First-principles data

rigid-ion Morse (force field) run on AlScO3 (space group R32, #155) finished: bulk modulus = 237 GPa; vs lab value: AlScO3 (Pnma): bulk modulus = 218 GPa (isothermal equation of state from diffraction to 5.2 GPa)
PW91 run on BiLaPb2O6 (space group P4/mmm, #123) (remark: doubtful: it includes the strain energy of another functional's geometry) finished: energy of formation = -1.32 eV/atom
GGA-PBE run on B2 AlPd (space group Pm-3m, #221) finished: bulk modulus = 155 GPa
GGA-PBEsol run on Nb4HfC2N3 (space group R3m, #160), biaxially strained by -1.6% in the (0001) plane finished: lattice constant a = 3.083 Å, lattice constant c = 39.04 Å, density = 9.553 g/cm³, mean distance to the nearest neighbour = 2.187 Å, shortest distance from N to its first shell of neighbours = 2.177 Å, longest distance from N to its first shell of neighbours = 2.243 Å
GGA-PBEsol run on Pb2Ba3O7 (space group I4/mmm, #139) finished: mean electron mass = 0.30 m_e
GGA-PBEsol run on AlYO3 (space group Imma, #74) finished: elastic Debye temperature = 674.4 K, hole mass (harmonic mean over directions) = 0.968 m_e
GGA-PBEsol run on SnSiO4 (space group P2, #3) finished: volume = 14.8 Å³/atom
GGA-PBE run on Pd2GdP2 (space group I4/mmm, #139) (remark: doubtful) finished: density of states within about 0.2 eV of the Fermi level = 0.356 states/eV per atom, spin polarisation near the Fermi level = -17.47 %
rigid-ion Morse (force field) run on zircon (ZrSiO4), (100) biaxial strain, ε_∥ = +1.5%, ε_⊥ = 0 finished: energy relative to the unstrained cell = 9.140 meV/atom, mean in-plane stress, positive in tension = 8.555 GPa
PET-OMat-S (machine-learned potential) run on PbSi2C3 (space group P63mc, #186) finished: volume = 13.0 Å³/atom
GGA-PBE run on Ni2GeSi (space group P21/m), -1% uniaxial strain along [010] finished: volume = 13.0 Å³/atom
rev-vdW-DF2 run on AlP2N3 (space group C2/m, #12) (remark: doubtful) finished: density of states within about 0.4 eV of the Fermi level = 0.161 states/eV per atom
AM05 run on calcite-type InBO3 finished: calculated band gap = 2.71 eV; vs lab value: band gap = 5.3 eV (calcite type, powder)
DFT-LDA run on CoFe3 (space group Cmmm, #65), uniaxial [010] strain of -3% finished: net moment = 2.25 μB/atom; vs lab value: unstrained CoFe3 (phase not stated): saturation moment per atom = 2.5 μB (approximate peak value of Fe-Co alloys near this composition)
GGA-PBEsol run on SnSi5 (space group I-4m2, #119) finished: shear modulus (Hill average) = 51.05 GPa, Young's modulus (Hill average) = 126.7 GPa, elastic constant C11 = 157.7 GPa, elastic constant C12 = 31.69 GPa, elastic constant C13 = 55.61 GPa
GGA-PBE run on TiNbSr2O6 (space group I4/m, #87) finished: density = 5.348 g/cm³, mean distance to the nearest neighbour = 2.139 Å, lattice constant a = 5.646 Å, lattice constant c = 8.026 Å
r²SCAN run on RuGe (space group Pm-3m, #221) finished: longitudinal speed of sound in a polycrystal = 5.619 km/s, transverse speed of sound in a polycrystal = 2.677 km/s, elastic Debye temperature = 375.4 K
revTPSS run on TiZr2HfO8 (space group I-4, #82), uniaxial [001] strain of +2% finished: hole mass (harmonic mean over directions) = 1.569 m_e
GGA-PBEsol run on MnIr (space group P4/mmm, #123) (remark: doubtful) finished: largest spin moment on one atom = 1.052 μB
GGA-PBEsol run on Mo4W3 (space group R-3m, #166) finished: lattice constant a = 2.972 Å, lattice constant c = 43.60 Å, density = 13.97 g/cm³, mean distance to the nearest neighbour = 2.687 Å
r²SCAN run on MoNb2TiN4 (space group P3m1, #156), biaxially strained by -0.5% in the (11-20) plane finished: density of states within about 0.2 eV of the Fermi level = 0.377 states/eV per atom, energy relative to the unstrained cell = 1.219 meV/atom, mean in-plane stress, positive in tension = -3.469 GPa
MACE-MPA-0 (machine-learned potential) run on LuYO3 (space group P3m1, #156), uniaxial [0001] strain of +1.6% finished: volume = 13.4 Å³/atom
DFT-LDA run on GeP, 2D sheet, both in-plane lattice constants changed by +1% finished: ionization energy = 5.81 eV
HSE run on rutile SnO2 finished: calculated smallest direct gap = 2.834 eV; vs lab value: band gap = 3.6 eV (n-type)
MACE-MPA-0 (machine-learned potential) run on Zn3S2Se (space group Imm2), -3% biaxial strain in the (010) plane finished: energy relative to the unstrained cell = 15.31 meV/atom, mean in-plane stress, positive in tension = -3.875 GPa
MACE-MPA-0 (machine-learned potential) run on Al3GaTe4 (space group I-42m, #121) finished: lowest optical phonon at the zone centre (negative if imaginary) = -97.03 cm⁻¹
GGA-PBE run on VNbS5 (space group Pmn21, #31) (remark: doubtful) finished: mean electron mass = 2.27 m_e
GGA-PBE run on Nb2Na2O3Se3 (space group R3, #146) finished: density = 4.611 g/cm³, mean distance to the nearest neighbour = 2.230 Å, lattice constant a = 6.185 Å, lattice constant c = 16.85 Å, mean distance from the Se site to its first shell of neighbours = 2.406 Å
GFN1-xTB (tight binding) run on Mo3SnS8 (space group P-6m2, #187) (remark: doubtful: it relaxed to a cell whose proportions differ from the given one's by over 8%; without LO-TO splitting) finished: top optical phonon = 401 cm-1
CHGNet 0.3.0 (machine-learned potential) run on cubic CsGeBr3 finished: longitudinal speed of sound in a polycrystal = 2.612 km/s, transverse speed of sound in a polycrystal = 1.195 km/s, elastic Debye temperature = 122.5 K
GGA-PBE run on CuZr (space group Pm-3m), +1% biaxial strain in the (111) plane finished: density of states within about 0.2 eV of the Fermi level = 1.423 states/eV per atom, mean Fermi velocity = 2.866 10⁵ m/s, energy relative to the unstrained cell = 1.910 meV/atom, mean in-plane stress, positive in tension = 1.753 GPa
GGA-PBE run on Ga2SeS, sheet, -1% biaxial strain in its plane finished: mean electron mass = 0.20 m_e